{"compound": "dhcp La", "space_group": "P63/mmc", "method": "r2SCAN+D4", "cell parameter a [angstrom]": 3.762, "c [angstrom]": 11.971, "measured": "a = 3.774, c = 12.17 Å (four-layer hexagonal close-packed cell)"}
{"compound": "hexagonal FeGe", "space_group": "P6/mmm", "method": "MS2", "cell parameter a [angstrom]": 4.879, "c [angstrom]": 4.035, "measured": "a = 4.998, c = 4.051 Å (single crystal, 293 K, single-crystal X-ray diffraction)"}
{"compound": "stibnite antimony trisulfide", "space_group": "#62", "method": "HSEsol", "cell parameter a [angstrom]": 11.452, "unit-cell parameter b [angstrom]": 3.801, "c [angstrom]": 11.118, "measured": "a = 11.33, b = 3.83, c = 11.25 Å (diffraction, on the paper's own axes)"}
{"compound": "cobalt triphosphide", "space_group": "#204", "method": "DFT (PBEsol)", "cell parameter a [angstrom]": 7.640, "measured": "a = 7.707 Å"}
{"compound": "Ag", "space_group": "Fm-3m", "method": "vdW-DF3-opt2", "cell parameter a [angstrom]": 4.096, "measured": "a = 4.09 Å (fcc, in calcined multiphase oxide composite powder, XRD Rietveld refinement)"}
{"compound": "bcc iron", "space_group": "#229", "method": "optB88-vdW", "cell parameter a [angstrom]": 2.823, "measured": "a = 2.866 Å (bcc)"}
{"compound": "AlTa₄C₃ MAX phase", "method": "LAK", "cell parameter a [angstrom]": 3.106, "c [angstrom]": 24.735, "measured": "a = 3.08, c = 23.7 Å (MAX phase)"}
{"compound": "beta-lithium aluminide", "method": "optB86b-vdW", "cell parameter a [angstrom]": 6.345, "measured": "a = 6.33 Å (NaTl type, measured at 300 K, corrected to 10 K for thermal expansion)"}